Computed values

According to PW91, fcc Rh has a volume of 14.2 Å³ per atom. Measurements on it find a volume of 13.75 Å³/atom (diffraction).
At the DFT-PBEsol level, RuZrBa2O6 (No. 225) shows a volume of 13.6 Å³ per atom.
According to DFT-PBEsol, TaGaLiS4 (No. 74) has a volume of 19.1 Å³ per atom.
According to PET-OMAD-S (machine-learned potential), Ga2Zr3 (No. 127) has a volume of 19.4 Å³ per atom. When it is measured, the volume is 19.94 Å³/atom (diffraction).
At the DFT-PBEsol level, GeHfSiO6 (P2) shows a volume of 18.3 Å³ per atom.
According to CHGNet 0.3.0+D3(BJ) (machine-learned potential), GaYSe3 (No. 156) has a volume of 26.6 Å³ per atom.
According to DFT-PBEsol, ZnCdNF (No. 156) has a volume of 14.7 Å³ per atom.
At the rVV10 level, Sc2Ge2Se3S2 (No. 164) shows a volume of 23.0 Å³ per atom.